Computed values

monoclinic HfTaMoSi6 in P2, biaxially strained by +1.2% in the (100) plane | AM05 | density of states within about 0.2 eV of the Fermi energy: 0.295 states/eV per atom
WSnSe<sub>4</sub> (tungsten tin selenide) in P3m1, No. 156 | r2SCAN+rVV10+SOC | density of states within about 0.2 eV of the Fermi energy: 0.285 states/eV per atom
Li-Ag compound LiAg in Pm-3m, No. 221, lattice fixed to that of ScAg | WC | density of states within about 0.2 eV of the Fermi energy: 0.302 states/eV per atom | avg. Fermi velocity v<sub>F</sub>: 9.017 10⁵ m/s
L21 Ni<sub>2</sub>MnIn, (001) biaxial strain, ε = -0.8% | PBE | density of states within about 0.2 eV of the Fermi energy: 0.694 states/eV per atom | avg. Fermi velocity v<sub>F</sub>: 4.523 10⁵ m/s | spin polarization P close to the Fermi level: -34.79 % | largest single-site spin moment (m<sub>max</sub>): 3.461 Bohr magnetons | energy difference ΔE with respect to the unstrained lattice: 0.263 meV/atom | direction-averaged in-plane stress σ<sub>ip</sub> (positive for tension): -0.359 GPa; vs experimental value: unstrained Ni2MnIn (Fm-3m): ordered moment 3.7 μB (for Mn, 15 K, XMCD)